Lattice constant a: theory against experiment

U3As4 (I-43d): calculated: DFT-PBEsol 8.365 Å | lab: 8.507 Å (Th3P4 type)
cubic perovskite SrFeO3: calculated: DFT-r2SCAN 3.828 Å; DFT-PBEsol 3.795 Å; DFT-PBE 3.852 Å | lab: 3.869 Å (perovskite, cubic or pseudocubic cell); 3.85 Å (perovskite); 3.87 Å (perovskite); 3.851 Å (cubic perovskite)
MgN2O6 (Pa-3): calculated: DFT-PBEsol 7.561 Å | lab: 7.477 Å (cubic)
3R-TaS2: calculated: PBE+D3(BJ) 3.3 Å; r2SCAN+D3(BJ) 3.321 Å | lab: 3.32 Å (3R)
BaMg2P2 (P-3m1): calculated: DFT-PBEsol 4.342 Å; DFT-PBE 4.387 Å; DFT-r2SCAN 4.362 Å | lab: 4.367 Å (powder, Guinier X-ray diffraction)
LiNbO3-type TiFeO3: calculated: DFT-PBEsol 5.037 Å; DFT-r2SCAN 5.105 Å; DFT-PBE 5.115 Å | lab: 5.124 Å (LiNbO3-type, natural grains in shocked meteorite, electron diffraction); 5.124 Å (LiNbO3-type, hexagonal setting, synchrotron powder XRD)
MnCoGe (P63/mmc): calculated: DFT-PBEsol 4.022 Å | lab: 4.067 Å (neutron diffraction); 4.087 Å (hexagonal Ni2In-type, X-ray diffraction)
PbFCl-type BaHBr: calculated: DFT-PBE 4.559 Å | lab: 4.532 Å (diffraction)
spinel Zn2SnO4 (Fd-3m): calculated: DFT-r2SCAN 8.639 Å; DFT-PBEsol 8.632 Å | lab: 8.665 Å (spinel); 8.7 Å (spinel); 8.65 Å (H1_1 (spinel type), diffraction); 8.657 Å (inverse spinel, X-ray powder diffraction)
YRbO2 (R-3m): calculated: DFT-HSE06 3.507 Å; DFT-PBEsol 3.462 Å | lab: 3.48 Å (α-NaFeO2 type)
Gd2Ti2O5S2 (I4/mmm): calculated: PBE+U 3.824 Å | lab: 3.802 Å (powder X-ray diffraction refinement)
TiS (R-3m): calculated: DFT-PBE 3.446 Å; DFT-PBEsol 3.393 Å | lab: 3.417 Å (high-temperature form, NiAs superlattice); 3.42 Å (TiS (R9,9) type)